Calculated properties

DFT-HSE06 predicts that CeTa2VO8 [C2/m] has a computed minimum direct band gap of 1.46 eV.
GW (G₀W₀@r2SCAN) gives PbReO4Cl [Pmn21] a computed minimum direct band gap of 5.83 eV, a computed band gap in the presence of spin-orbit coupling of 5.37 eV and a computed smallest direct gap including spin–orbit coupling (SOC) of 5.50 eV.
As measured, Ag2SO4 (Fddd) has a band gap of 3.86 eV (orthorhombic, powder, 300 K, UV-vis-NIR diffuse reflectance). GW (G₀W₀@r2SCAN) predicts that thenardite-type Ag2SO4 has a computed minimum direct band gap of 4.31 eV, a computed band gap in the presence of spin-orbit coupling of 4.04 eV and a computed smallest direct gap including spin–orbit coupling (SOC) of 4.28 eV.
G₀W₀@r2SCAN, plus r2SCAN's shift by spin-orbit coupling predicts that Bi6Cu3S10I [Pnma] (based on the r2SCAN crystal structure) has a computed minimum direct band gap of 1.02 eV.